DFT results

## ordered Mg0.5Zn0.5O (No. 156), -1.5% biaxial strain in the (0001) plane
DFT-PBE results
theoretical smallest direct gap: 1.838 eV
lab value: Mg0.5Zn0.5O (alloy, P63mc): band gap = 4.5 eV (film)

## O6PbSrZr2 (No. 123), on the lattice of SrCaZr2O6
HSE06@PBE results
theoretical smallest direct gap: 4.568 eV

## Pb3HfTi2O9 (Cmm2)
DFT-HSE06 results
theoretical smallest direct gap: 4.106 eV

## CsPt2Se3 (No. 166), +1% biaxial strain in the (0001) plane, other dimensions held
HSE06@PBE results
theoretical smallest direct gap: 1.640 eV

## ordered Sc0.5In0.5N (No. 166)
GW (G₀W₀@PBEsol) results
theoretical smallest direct gap: 3.354 eV

## Al4GaInN6 (No. 8), -2.25% uniaxial strain along [100]
HSE06@PBE results
theoretical smallest direct gap: 3.687 eV

## AlN3ScY (No. 107)
DFT-PBEsol results
theoretical smallest direct gap: 0.431 eV

## Al4N3P (No. 215)
HSEsol results
remark: doubtful: the step to a band edge, which was taken from another method's bands, may not hold here
theoretical smallest direct gap: 0.592 eV

## Ba3O9SnTi2 (No. 123), at 4 GPa
DFT-r2SCAN results
theoretical smallest direct gap: 2.426 eV

## ordered WS1.5Se0.5, ultrathin sheet
PBE0@PBE results
theoretical smallest direct gap: 3.090 eV

## ordered Hf0.5Zr0.5O2 (No. 4)
HSE06@PBE results
theoretical smallest direct gap: 5.702 eV

## ZnSiO3 (C2/m), -2.4% biaxial strain in the (010) plane
mBJ results
theoretical smallest direct gap: 4.710 eV